{"formula": "PdAg3N", "sg": "Pm-3m", "xc": "hybrid DFT (HSE06)", "remark": "without LO-TO splitting", "highest-frequency Γ mode without LO–TO splitting [cm⁻¹]": 565}
{"formula": "Cs2Al2As2S", "sg": "C2/m", "case": "lattice parameters set to Cs2Al2P2S values", "xc": "DFT-PBEsol", "remark": "without LO-TO splitting", "highest-frequency Γ mode without LO–TO splitting [cm⁻¹]": 429}
{"formula": "PbCd3Te4", "sg": "Cm", "xc": "hybrid DFT (HSE06)", "remark": "without LO-TO splitting", "highest-frequency Γ mode without LO–TO splitting [cm⁻¹]": 154}
{"formula": "Fe7Pd", "sg": "Im-3m", "xc": "DFT (r2SCAN)", "remark": "without LO-TO splitting", "highest-frequency Γ mode without LO–TO splitting [cm⁻¹]": 307}
{"formula": "fluorite-type NiSi2", "case": "+3% [110] uniaxial strain, lateral dimensions fixed", "xc": "optB88-vdW", "remark": "without LO-TO splitting", "highest-frequency Γ mode without LO–TO splitting [cm⁻¹]": 293}
{"formula": "VNiSi", "sg": "C2/m", "xc": "SevenNet-0 (machine-learned potential)", "remark": "doubtful: it relaxed to a cell whose proportions differ from the given one's by over 8%; without LO-TO splitting", "highest-frequency Γ mode without LO–TO splitting [cm⁻¹]": 428}
{"formula": "Ga2S2Te", "sg": "Cc", "case": "+3% [100] uniaxial strain, lateral dimensions fixed", "xc": "PET-MAD-S 1.6 (machine-learned potential)", "remark": "without LO-TO splitting", "highest-frequency Γ mode without LO–TO splitting [cm⁻¹]": 377}
{"formula": "CdBeZn2S4", "sg": "P3m1", "case": "lattice parameters set to MgBeZn2S4 values", "xc": "hybrid DFT (HSE06)", "remark": "without LO-TO splitting", "highest-frequency Γ mode without LO–TO splitting [cm⁻¹]": 619}
{"formula": "LaYPt2", "sg": "Amm2", "xc": "DFT-PBEsol", "remark": "without LO-TO splitting", "highest-frequency Γ mode without LO–TO splitting [cm⁻¹]": 154}
{"formula": "Mg2Pt6B", "sg": "Fm-3m", "xc": "DFT-PBEsol", "remark": "without LO-TO splitting", "highest-frequency Γ mode without LO–TO splitting [cm⁻¹]": 635}
{"formula": "Zr3SeTe5", "sg": "P3m1", "case": "-1.6% biaxial strain in the (0001) plane", "xc": "r2SCAN+D3(BJ)", "remark": "without LO-TO splitting", "highest-frequency Γ mode without LO–TO splitting [cm⁻¹]": 241}
{"formula": "PdSn", "sg": "P63/mmc", "xc": "BLYP", "remark": "without LO-TO splitting", "highest-frequency Γ mode without LO–TO splitting [cm⁻¹]": 168}
{"formula": "TiP", "sg": "Fm-3m", "xc": "DFT (r2SCAN)", "remark": "without LO-TO splitting", "highest-frequency Γ mode without LO–TO splitting [cm⁻¹]": 339}
{"formula": "pyrite-type SnO2", "case": "under +0.75% shear between [110] and [001]", "measured": "unstrained SnO2 (P42/mnm): highest zone-centre phonon 781 cm⁻¹ (Raman)", "xc": "HISS", "remark": "without LO-TO splitting", "highest-frequency Γ mode without LO–TO splitting [cm⁻¹]": 704}
{"formula": "LiY2Ag", "sg": "P4/mmm", "xc": "DFT-PBEsol", "remark": "without LO-TO splitting", "highest-frequency Γ mode without LO–TO splitting [cm⁻¹]": 332}
{"formula": "Pd3Au", "sg": "I4/mmm", "case": "-2.25% equibiaxial strain in (100)", "xc": "PET-OMat-S (machine-learned potential)", "remark": "without LO-TO splitting", "highest-frequency Γ mode without LO–TO splitting [cm⁻¹]": 200}
{"formula": "AsP3O4F4", "sg": "P1", "xc": "rVV10", "remark": "without LO-TO splitting", "highest-frequency Γ mode without LO–TO splitting [cm⁻¹]": 856}
{"formula": "B2 NiAl", "sg": "Pm-3m", "case": "uniaxial [110] strain of +2%", "xc": "optB88-vdW", "remark": "without LO-TO splitting", "highest-frequency Γ mode without LO–TO splitting [cm⁻¹]": 287}
{"formula": "Sr2GaNbO6", "sg": "I4/m", "xc": "DFT-PBEsol", "remark": "without LO-TO splitting", "highest-frequency Γ mode without LO–TO splitting [cm⁻¹]": 817}
{"formula": "Ca2PdInN", "sg": "P4/mmm", "xc": "PET-OMat-S (machine-learned potential)", "remark": "without LO-TO splitting", "highest-frequency Γ mode without LO–TO splitting [cm⁻¹]": 411}
{"formula": "ordered Ga0.4Al0.6P", "sg": "I-4m2", "xc": "PET-MAD-S 1.6 (machine-learned potential)", "remark": "without LO-TO splitting", "highest-frequency Γ mode without LO–TO splitting [cm⁻¹]": 482}
{"formula": "BaTlSe6I", "sg": "P-6m2", "xc": "SevenNet-0 (machine-learned potential)", "remark": "without LO-TO splitting", "highest-frequency Γ mode without LO–TO splitting [cm⁻¹]": 290}
{"formula": "PtPdSe4", "sg": "P2_1/c", "case": "+1.5% equibiaxial strain in (001)", "xc": "rVV10", "remark": "without LO-TO splitting", "highest-frequency Γ mode without LO–TO splitting [cm⁻¹]": 230}
{"formula": "ZrMo3CN3", "sg": "Amm2", "xc": "DFT-PBEsol", "remark": "without LO-TO splitting", "highest-frequency Γ mode without LO–TO splitting [cm⁻¹]": 696}